First-principles data

According to PET-OMAD-S (machine-learned potential), ordered ZnS₀.₅Te₀.₅ (I4̄2d) (remark: without LO-TO splitting) has a top zone-centre optical mode of 299 cm⁻¹.

At the SevenNet-0 (machine-learned potential) level, Fe₄ScTi (F4̄3m) (remark: without LO-TO splitting) shows a top zone-centre optical mode of 350 cm⁻¹.

At the r²SCAN level, Pb4Se2STe (Cm) (+2% uniaxial strain along [001], other dimensions held) (remark: without LO-TO splitting) shows a top zone-centre optical mode of 170 cm⁻¹.

At the PET-MAD-S 1.6+D3(BJ) (machine-learned potential) level, Mg4Cl3FAt4 (I-42m) (remark: without LO-TO splitting) shows a top zone-centre optical mode of 321 cm⁻¹.

According to GGA-PBEsol, MoB2 (I41/amd) (remark: without LO-TO splitting) has a top zone-centre optical mode of 796 cm⁻¹.

At the r²SCAN level, Ni₂Si₄TiV (P4/mmm) (remark: without LO-TO splitting) shows a top zone-centre optical mode of 411 cm⁻¹.

According to GGA-PBEsol, ClLi₄N (R3̄m) (-0.5% biaxial strain in the (0001) plane) (remark: without LO-TO splitting) has a top zone-centre optical mode of 616 cm⁻¹.

At the GGA-PBEsol level, ordered Ba₀.₅Sr₀.₅ZrO₃ (Imm2) (on the lattice of BaSrPb2O6) (remark: without LO-TO splitting) shows a top zone-centre optical mode of 714 cm⁻¹.

At the r²SCAN level, Pb3SnS2Te2 (P3m1) (at 6 GPa) (remark: without LO-TO splitting) shows a top zone-centre optical mode of 308 cm⁻¹.

At the r²SCAN level, LiO8 (Cm) (+1.5% shear strain between [010] and [100]) (remark: without LO-TO splitting) shows a top zone-centre optical mode of 1540 cm⁻¹.

According to HSE, Pt₅SeZn (P4/mmm) (remark: without LO-TO splitting) has a top zone-centre optical mode of 206 cm⁻¹.

At the r²SCAN level, ordered BeGe₀.₅Si₀.₅P₂ (I4̄) (remark: without LO-TO splitting) shows a top zone-centre optical mode of 601 cm⁻¹.

At the HSE06+D3 level, Br₂Se₂Zr (C2/m) (-3.6% biaxial strain in the (001) plane, other dimensions held) (remark: without LO-TO splitting) shows a top zone-centre optical mode of 339 cm⁻¹.

According to PET-OMAD-S (machine-learned potential), As₃Ga₄InN₂ (R3m) (at 3 GPa) (remark: without LO-TO splitting) has a top zone-centre optical mode of 606 cm⁻¹.

Measurements on unstrained O2Si (rutile (stishovite), P42/mnm) find a highest zone-centre phonon of 967 cm⁻¹ (Raman scattering). At the r²SCAN level, β-cristobalite O₂Si (I4̄2d) (+1% uniaxial strain along [100]) (remark: without LO-TO splitting) shows a top zone-centre optical mode of 1143 cm⁻¹.

Experiment gives unstrained AgAlO2 (3-layer polytype, R-3m) a highest zone-centre phonon of 711 cm⁻¹ (powder, Raman). According to r²SCAN, AgAlO₂ (P6₃/mmc) (+1.12% shear strain between [11-20] and [0001]) (remark: without LO-TO splitting) has a top zone-centre optical mode of 807 cm⁻¹.

According to MACE-MPA-0 (machine-learned potential), B₂S₆SiSr (P1) (remark: without LO-TO splitting) has a top zone-centre optical mode of 628 cm⁻¹.

At the PET-MAD-S 1.6 (machine-learned potential) level, N₅Nb₄ (I4/m) (-0.8% biaxial strain in the (001) plane) (remark: without LO-TO splitting) shows a top zone-centre optical mode of 612 cm⁻¹.

At the GGA-PBEsol level, BaHfSe₃ (P1̄) (remark: without LO-TO splitting) shows a top zone-centre optical mode of 228 cm⁻¹.

According to SevenNet-0 (machine-learned potential), OSbSe (I4/mmm) (on the lattice of SbSO) (remark: without LO-TO splitting) has a top zone-centre optical mode of 398 cm⁻¹.

According to PET-OMat-S (machine-learned potential), Al₃CuIrNiZr₃ (P6̄) (remark: without LO-TO splitting) has a top zone-centre optical mode of 310 cm⁻¹.

At the GGA-PBEsol level, AlN₄Sc₂Y (R3̄m) (+0.8% biaxial strain in the (10-10) plane) (remark: without LO-TO splitting) shows a top zone-centre optical mode of 658 cm⁻¹.

According to GGA-PBEsol, half-Heusler PtSbY (remark: without LO-TO splitting) has a top zone-centre optical mode of 186 cm⁻¹.

According to GGA-PBEsol, RhTa (P2₁/m) (remark: without LO-TO splitting) has a top zone-centre optical mode of 212 cm⁻¹.